Calculated properties

| Formula | Symmetry | Case | Functional | Volume per atom [Å³ per atom] | experiment |
|---|---|---|---|---|---|
| ordered NiGe0.25Si0.75 | R3, no. 146 | - | PET-OMat-S (machine-learned potential) | 11.9 | - |
| 2H-SnS2 | P-3m1 | -1.2% biaxial strain in the (0001) plane | r2SCAN+D3(BJ) | 22.6 | - |
| In2AuP3 | P3m1, no. 156 | - | PET-OMAD-S (machine-learned potential) | 23.6 | - |
| ZrSn3S8 | R-3m, no. 166 | uniaxially strained by +0.8% along [0001] | PBE | 24.6 | - |
| Pt3NiGe2Si2 | Pm, no. 6 | - | PBE | 15.4 | - |
| LuYO3 | P3m1, no. 156 | uniaxially strained by -0.5% along [11-20] | AM05 | 12.7 | - |
| WC-type niobium nitride | - | - | LDA | 10.5 | volume 10.44 Å³/atom (diffraction) |
| bismuth-IV | Cmce, no. 64 | +0.5% equibiaxial strain in (100) | PBEsol | 31.0 | unstrained Bi (R-3m): volume 35.38 Å³/atom (diffraction) |
| ordered Ge0.125Si0.875 | R3m, no. 160 | - | PBEsol | 20.4 | - |
| MoNbAg2Al4 | Pmm2, no. 25 | -2.4% equibiaxial strain in (100) | PET-MAD-S 1.6 (machine-learned potential) | 15.6 | - |
| Cr2AlNbSe6 | R3, no. 146 | - | PBEsol | 19.6 | - |
| Ba3ZrTi2O9 | P4mm, no. 99 | +2% equibiaxial strain in (001) | SevenNet-l3i5 (machine-learned potential) | 14.3 | - |
| SnPbZrTiO6 | Imm2, no. 44 | +2.4% equibiaxial strain in (001) | PBEsol | 13.6 | - |
| TiSi2C3 | I-4m2 | -1% biaxial strain in the (001) plane | LDA | 10.9 | - |
| nickel germanide | P2_13, no. 198 | - | PBEsol | 12.6 | NiGe (Pnma): volume 13.40 Å³/atom (diffraction) |
| Ti3Ta5C4 | P3m1, no. 156 | -1% equibiaxial strain in (0001) | PBE | 13.3 | - |
| Mn4PbO8 | C2/m, no. 12 | - | PBE+U | 13.1 | - |
| antifluorite rubidium sulfide | - | - | PBE+D3(BJ) | 38.1 | volume 37.31 Å³/atom (diffraction) |
| Hf3MoN2 | Amm2, no. 38 | uniaxially strained by +1.2% along [001] | PBEsol | 14.4 | - |
| hcp magnesium | - | - | PET-MAD-S 1.6 (machine-learned potential) | 22.8 | volume 23.79 Å³/atom (diffraction) |
| Al4HfZrC5 | R3m, no. 160 | -1.2% equibiaxial strain in (0001) | PET-OMat-S (machine-learned potential) | 11.8 | - |
| CoNiO2 | R-3m, no. 166 | +2.4% equibiaxial strain in (11-20) | PBE | 9.5 | - |
| Cd2SeTe | R3m | +3% biaxial strain in the (0001) plane | PET-OMat-S (machine-learned potential) | 34.3 | - |
| Ni2CuSn | Amm2 | at 6 GPa | r2SCAN | 12.5 | Ni2CuSn (Fm-3m) at ambient pressure: volume 13.05 Å³/atom (diffraction) |